Calculated properties

La2ON (#141)
functional: r²SCAN
formation energy: -2.4 eV/atom

V3B4As (#187)
functional: r²SCAN
volume: 9 Å³/atom

UCoSn (#189)
functional: r²SCAN
density: 11.71 g/cm³
energy above competing phases: -3 meV/atom
cohesive energy: 4.69 eV/atom
states at Fermi level: 0.50 per eV per atom

Ta2NbC3 (#194)
functional: r²SCAN
volume: 11 Å³/atom

alpha-dicesium molybdate (#62)
functional: r²SCAN
density: 4.35 g/cm³
energy above competing phases: -165 meV/atom
cohesive energy: 4.91 eV/atom
lab value: density = 4.38 g/cm³ (orthorhombic, 298 K)

Ba5Si3 (#140)
functional: r2SCAN+rVV10
formation energy: -0.5 eV/atom
lab value: Ba5Si3 (P4/ncc): formation enthalpy = -339 kJ/mol (give or take 0.054, by Knudsen effusion)

LaCoGe3 (#107), (100) facet
functional: RPBE
adsorption energy of H by RPBE: -0.26 eV

Tl2Cu3AlSe4 (#132)
functional: r2SCAN+rVV10
net magnetic moment: 0.0 μB/atom

FeTiTe (F-43m)
functional: r2SCAN+rVV10
density: 7.77 g/cm³
energy above competing phases: 130 meV/atom
cohesive energy: 4.55 eV/atom

WS2:Ta (N_Ta = 10^20.6 cm⁻³, T_growth = 1100 °C, anion share = 0.3)
functional: VASP (PBEsol)
log10 of the holes per cm³: 20.60
log10 of the solubility per cm³: 20.97
supersaturation: -0.303 eV

Si: the Si(001) surface with 1 N and 3 O added, structure ce093e
functional: our DFT code (PBEsol)
energy from the start: 0.20 eV

hexagonal close-packed aluminum, (10-11) facet
functional: r²SCAN
work function: 4.2 eV
lab value: Al (Fm-3m): work function = 4.08 eV (approximate, electrode metal)

Zr2CSb2 (P-3m1)
functional: r²SCAN
volume: 22 Å³/atom

BCl3 at 150 °C
functional: B3LYP-D3(BJ)
reaction energy on oxide: -0.72 eV

H–Si–O–Si(O)(O)–OCH3 dimer structure
functional: VASP (PBE, half hole)
O 1s shift: 0.99 eV
Si 2p shift of the left atom: 1.34 eV
Si 2p shift of the right atom: 3.89 eV

PtSi39 (#82), element: Pt
functional: PET-MAD, harmonic, on a structure that the potential relaxed and DFT didn't
root-mean-square displacement of Pt along one axis at 298 K by a learned potential: 0.082 Å

Li2PbZnO4 (#10)
functional: r2SCAN+rVV10
volume: 10 Å³/atom

H in Rh with 2000 ppm Ir at 150 °C and +0.75 GPa
functional: PBE with harmonic solubility and trapping
remark: positive pressure is hydrostatic tension
log10 of the apparent Sieverts' constant in mol/(m³ Pa^½): -2.84

ThCr4Al8 (I4/mmm)
functional: LDA
formation energy: -0.2 eV/atom

Na3AlO3 (C2/m)
functional: r²SCAN
formation energy: -2.2 eV/atom

Mg2TiTa3O12 (#35), (100) facet
functional: r²SCAN
surface energy: 0.8 J/m2

Cs3WO4F (#140)
functional: r²SCAN
density: 5.25 g/cm³
energy above competing phases: -9 meV/atom
cohesive energy: 4.97 eV/atom

ScTi10As12 (#160)
functional: r²SCAN
formation energy: -1.0 eV/atom

Hg2SeS3O14 (#7)
functional: HSE06+D3
formation energy: -1.0 eV/atom